Computed values

| compound | symmetry | system | method | remark | result | experimental value |
|---|---|---|---|---|---|---|
| O8Si3Sn | Immm | - | rigid-ion Morse (force field) | without LO-TO splitting | maximum zone-center phonon frequency (no LO-TO splitting) 1051 cm^-1 | - |
| rhombohedral germanium(II) telluride | - | - | DFT-HSE06 | - | calculated electronic band gap 0.61 eV | optical gap 0.8 eV (crystalline, approximate absorption edge, probably Burstein-shifted above the true gap) |
| monoclinic disodium carbonate | - | (001)-plane biaxial strain: +1.5% | DFT-PBEsol | - | conduction-band effective mass 0.61 mₑ | - |
| 2H-tungsten(IV) selenide | - | ε_biax = +2% in the (0001) plane, all other strains zero | rev-vdW-DF2 | without LO-TO splitting | maximum zone-center phonon frequency (no LO-TO splitting) 294 cm^-1 | unstrained WSe2 (P63/mmc): highest zone-centre phonon 310 cm⁻¹ (resonant Raman scattering) |
| Co3Mn2Pd3 | P-4m2 | - | MACE-MPA-0 (machine-learned potential) | - | heat of formation -0.04 eV atom⁻¹ | - |
| 2H-molybdenum(IV) telluride | - | (0001)-plane biaxial strain: +2% | rVV10 | - | strain energy per atom 8.501 meV per atom; ⟨σ∥⟩ (tension positive) 2.507 GPa | - |
| orthorhombic perovskite sodium metatantalate | Pnma | uniaxial [001] strain of -1% | DFT-PBE | - | calculated smallest valence-to-conduction band gap at the same k-point 2.630 eV | unstrained NaTaO3 (orthorhombic perovskite, Pnma): band gap 4.0 eV |
| cubic cobalt monogermanide | - | at a pressure of 4 GPa | WC | - | volume per atom 11.8 Å³/atom | - |